Simulation summary

With LAK, we obtain for nickel-site lead in epsilon-FeSi-type nickel monosilicide (25% Pb-doped) a density of states within about 0.4 eV of the Fermi level of 0.482 states/eV per atom.

With DFT-LDA, we obtain for SnGaMg2Sr2 (space group Pmc2_1) (remark: doubtful: it includes the strain energy of another functional's geometry) a formation energy of -0.47 eV per atom.

Calculations on Al4Co5Cr (space group P4/mmm) with MACE-MPA-0 (machine-learned potential) yield a formation energy of -0.43 eV per atom.

With MACE-MPA-0 (machine-learned potential), we obtain for a neutral missing copper atom in Cu2AgCl4 (space group P-42m) (28-atom cell, chemical potentials of the pure elements) a formation energy of 1.21 eV.

Calculations on the (110) L10 IrTa surface (10.1 Å thick film) with PET-OMat-S (machine-learned potential) yield a surface energy of 2.75 J/m².

Calculations on the (001) ordered PtGe0.5Sn0.5 surface (space group Pmmn) (13.7 Å thick film) with BLYP yield a calculated band gap of 0.00 eV.

With AM05, we obtain for tellurium-site antimony in AlAgMg2Te4 (space group I-42m) (1 out of 20) a net spin moment of the cell of 0.999 μB and a largest spin moment on one atom of 0.203 μB.

Calculations on ordered K0.5Rb0.5AgO2 (space group Amm2) with GGA-PBEsol yield a formation energy of -0.76 eV per atom.

Calculations on In2GaZr5 (space group I4/mcm) with r²SCAN yield a calculated band gap of 0.00 eV.

Calculations on silicon-site gallium in Al3Fe2Si (space group Fd-3m) (1 out of 4) with r²SCAN yield a density of states within about 0.4 eV of the Fermi level of 0.544 states/eV per atom.

With HSE, we obtain for the (11-20) surface of BaMnP2Se8 (space group P-3) (9.1 Å film) (remark: doubtful) an electron affinity of 5.36 eV.

Calculations on BeCd4Se4S (space group I-4) with GGA-PBEsol yield a bulk modulus of 58 GPa.

Calculations on NiLaSb (space group P6_3/mmc) with r²SCAN+rVV10 yield a formation energy of -0.97 eV per atom.

With r²SCAN, we obtain for the (110) GaNbHf2 surface (space group P4/mmm) (12.1 Å thick film) a surface energy of 1.92 J/m².

With PET-OMat-S (machine-learned potential), we obtain for a neutral missing cadmium atom (next to 2 S and 2 Se) in ordered CdS0.75Se0.25 (space group P-4m2) (32-atom cell, chemical potentials of the pure elements) a formation energy of 3.45 eV.

Calculations on a (001)-cut slab of AgYS2 (≈12-Å-thick layer with the outermost S substituted by O, indices in the ordered crystal's lattice basis) with HSE yield a calculated smallest direct gap of 1.812 eV.

With HSE, we obtain for a neutral In vacancy in Mg3Pd4In2 (space group P-3m1) (36-atom cell) a density of states within about 0.4 eV of the Fermi level of 0.296 states/eV per atom.

With HSE, we obtain for the (110) surface of Ti2WRu (space group P4/mmm) (8.7 Å film) a work function of 4.67 eV.

With r²SCAN, we obtain for scandium-site tantalum in AlFe3Sc2 (space group P6_3/mmc) (1 out of 12) a lattice constant a of 5.055 Å, a lattice constant c of 8.195 Å, a mean distance from the doped site to its 16 nearest neighbours of 2.956 Å and a change in volume per atom of -1.254 %.

With HSE, we obtain for a (110) film of TaPt (about 9 Å thick ({11-22} on the underlying hexagonal axes), with Ni for the outermost Pt) a density of states within about 0.2 eV of the Fermi level of 0.575 states/eV per atom.

Calculations on the (11-20) ZnRu4Ti3 surface (space group R-3m) (6.4 Å thick film) with r²SCAN yield a surface energy of 2.55 J/m².

With HSE, we obtain for Zn2Si2AsP3 (space group C2) a volume of 19.6 Å³ per atom.

Experimentally, Sn2S3 (Pnma) has a formation enthalpy of -254.5 kJ/mol (powder, 298 K, Knudsen effusion mass loss). With DFT-LDA, we obtain for Sn2S3 (tin sesquisulfide) (space group R-3) a formation energy of -0.55 eV per atom.

Calculations on As substituting for Sn in Ti5Sn3 (space group P63/mcm) (8.33% As) with r²SCAN yield a lattice constant a of 8.008 Å, a lattice constant c of 5.410 Å, a mean distance from the doped site to its 11 nearest neighbours of 2.817 Å and a change in volume per atom of -1.349 %.